PET-OMat-S (machine-learned potential) predicts that rhombohedral Pb₂CdSn₂S₅ (R-3m) has a formation energy from the elements of -0.48 eV atom⁻¹. Measurements on AgAlO2 (P63/mmc) find a volume of 11.09 Å³/atom (diffraction). WC gives hexagonal AgAlO₂ (P6₃/mmc) an atomic volume of 11.1 Å^3/atom. When NaSn2As2 (R-3m) is measured, a = 4.004, c = 27.594 Å (trigonal layered, SnAs bilayers, hexagonal setting, powder XRD). PBEsol predicts that rhombohedral NaSn₂As₂ (R-3m) has an a-axis lattice constant of 4.004 Å, a c-axis lattice parameter of 27.52 Å, a theoretical density of 5.351 g/cc, an average distance from each atom to its closest neighbor of 2.764 Å, a d_min(Sn–first shell) of 2.686 Å and a longest Sn–neighbour distance in the first coordination sphere of 2.686 Å. MACE-MPA-0 (machine-learned potential) predicts that CdZrO3 (R-3c) has a polycrystalline shear modulus in the Voigt-Reuss-Hill approximation of 57.83 GPa, a Young's modulus (Voigt–Reuss–Hill average) of 154.7 GPa, a c11 of 281.4 GPa, a c12 of 152.4 GPa, a c13 of 107.9 GPa and a c33 of 184.0 GPa.